First-principles data

GaRbPH (space group P3m1) was studied in HSE06, where its calculated band gap equals 2.58 eV.

wolframite-type gallium tantalate was studied in GW (G0W0@HSE06), where its calculated band gap equals 5.81 eV. When it is measured, the band gap is 4.61 eV (powder, diffuse reflectance).

tetragonal PbTiO3 (space group P4mm) (+1% uniaxial strain along [100]) was studied in GLLB-SC, where its calculated band gap equals 3.24 eV.

Al4GeAs2Se (space group I-42m) was studied in evGW0@r2SCAN, where its calculated band gap equals 2.00 eV.

MgZr3 (space group I4/mmm) was studied in HSE06, where its calculated band gap equals 0.00 eV.

ScPdCuSn intermetallic (space group F-43m) was studied in HSE12s, where its calculated band gap equals 0.00 eV.

Within HSE06, half-Heusler SnIrNb (biaxially strained by +1.6% in the (001) plane, cell otherwise fixed) is found to have a calculated band gap of 1.28 eV.

Within MVS, NaAg4Cl5 (sodium silver chloride) (space group I4/mmm) (uniaxial strain ε = -0.75% along [001]) is found to have a calculated band gap of 2.12 eV.

Within DSH, Bi2CdCaS4Br2 (space group C2/m) is found to have a calculated band gap of 3.01 eV.

ordered Sn0.25Si0.75 (space group R-3m) (biaxially strained by +3% in the (0001) plane, cell otherwise fixed) was studied in HSE06, where its calculated band gap equals 0.57 eV.

Within HSE06, Ba2Cu3AgO4 (barium copper silver oxide) (space group C2/m) (uniaxial strain ε = +2% along [010]) is found to have a calculated band gap of 2.76 eV.

Within r2SCAN+D3(BJ), ordered Sn0.5Ge0.25Si0.25 (space group Pmm2) is found to have a calculated band gap of 0.00 eV.

Within HSE06, TiMoN (titanium molybdenum nitride) (space group P31m) is found to have a calculated band gap of 0.00 eV.

Sn3SbO4F3 (space group R3) was studied in HSE06, where its calculated band gap equals 3.51 eV.

scheelite-type yttrium orthovanadate (space group I4_1/a) (-3% (100) biaxial strain) was studied in HSE06, where its calculated band gap equals 4.22 eV. Experimentally, unstrained YVO4 (I41/amd) has a band gap of 3.5 eV.

PdS2F (space group C222_1) was studied in PBEsol+DMFT, where its calculated band gap equals 0.00 eV.

Within MS-B86bl, ordered Pb2TeBr1.5Cl0.5 (space group Cm) is found to have a calculated band gap of 1.86 eV.

ordered Ga2Se2.5S0.5 (space group Cm) was studied in evGW@r2SCAN, where its calculated band gap equals 2.40 eV.

Within PBE0-1/3, ordered Cd0.2Hg0.4Zn0.4Te (space group R3m) (at the lattice parameters of MgHg2Zn2Te5) is found to have a calculated band gap of 2.06 eV.

Rb2PdTe2 (rubidium palladium telluride) (space group Immm) was studied in r2SCANh, where its calculated band gap equals 1.24 eV.

Within LDA, CaCsCO3F (space group P-6m2) is found to have a calculated band gap of 4.14 eV.

Within mBJ, ordered Ga0.5Al1.5NP (space group P3m1) (+3% (0001) biaxial strain) is found to have a calculated band gap of 0.42 eV.

Within LDA, Ti4TaCu3 (space group P4/mmm) is found to have a calculated band gap of 0.00 eV.

Within r2SCAN+SOC, Rb2SnH6 (rubidium tin hydride) (space group P-3m1) is found to have a calculated band gap of 1.64 eV.